Task: estimate the PET-MAD-S 1.6+D3(BJ) (machine-learned potential) result for Bi1 K1 O2 in C2/c, no. 15 (+2% isotropic strain within the (010) plane).
Answer: volume per atom 18.9 A^3/atom
Experimentally, unstrained Bi1 K1 O2 (C2/c) has a volume of 18.92 Å³/atom (diffraction).

Task: estimate the HSE06+D3(BJ) result for ordered NbS₁.₇₅Se₀.₂₅ in Cm, no. 8.
Answer: E_f -1.23 eV/atom

Task: estimate the HSE06 result for BaSr in Pmmn.
Answer: calculated band-gap energy 0.00 eV

Task: estimate the optB88-vdW result for ordered Ga₀.₂₅Al₀.₇₅N in P4̄m2, no. 115 ((100) in-plane biaxial strain of +2%, no out-of-plane cell relaxation).
Answer: calculated band-gap energy 3.23 eV
When Ga0.25Al0.75N (alloy, wurtzite, P63mc) is measured, the band gap is 5.25 eV (film, 300 K, deep-UV photoluminescence).

Q: What does PBEsol give for HfZrB2 in Amm2?
A: The calculated band-gap energy is 0.00 eV.

Q: What does MACE-MPA-0 (machine-learned potential) give for Ga3BNAs3 in Cm?
A: The volume per atom is 18.5 A^3/atom.

Task: estimate the BEEF-vdW result for RbLiZnF6 in P312 (+1.5% uniaxial strain along [0001]).
Answer: volume per atom 16.9 A^3/atom

Task: estimate the SevenNet-0 (machine-learned potential) result for TaRh2B4 in Immm (-1.5% uniaxial strain along [001]) (remark: doubtful: it relaxed to a cell whose proportions differ from the given one's by over 8%).
Answer: elastic strain energy 1.269 meV/atom and uniaxial tensile stress (negative in compression) -2.852 GPa

Q: What does MS0 give for Au3 Bi2 Cs1 Rb2 in R3̄m, no. 166?
A: The direction-averaged hole mass m_h (harmonic mean) is 0.391 m_0.

Task: estimate the r²SCAN+D4 result for NaH₃N₃C₃O₃Cl in R3m, no. 160 (-1.5% isotropic strain within the (0001) plane).
Answer: min. optical phonon freq. at Γ (imag. as negative) 32.05 cm⁻¹, orientationally averaged electronic relative permittivity ε_r,∞ 2.337, zero-frequency electronic refractive index (directional average) 1.529 and Δn (n_e − n_o) -0.236

Task: estimate the PBEsol result for C1 N1 Nb1 W1 in Pm, no. 6.
Answer: E_f -0.69 eV/atom

Q: What does CAM-B3LYP give for Ag1 S1 Se1 Tl1 in I2₁2₁2₁, no. 24?
A: The calculated band-gap energy is 2.44 eV.

Q: What does r²SCAN+D3(BJ) give for H5NCl2 in Imm2 (at 4 GPa)?
A: The calculated band-gap energy is 6.61 eV.

Task: estimate the r2SCAN result for Al3BN3P in P3m1.
Answer: volume per atom 10.9 A^3/atom

Task: estimate the BEEF-vdW result for Au1 Sb1 in Cmcm, no. 63.
Answer: volume per atom 26.4 A^3/atom

Task: estimate the r²SCAN+rVV10 result for AlBN2 in Pc.
Answer: smallest first-neighbour distance of aluminum 1.833 Å and longest Al bond length in the first coordination shell 1.944 Å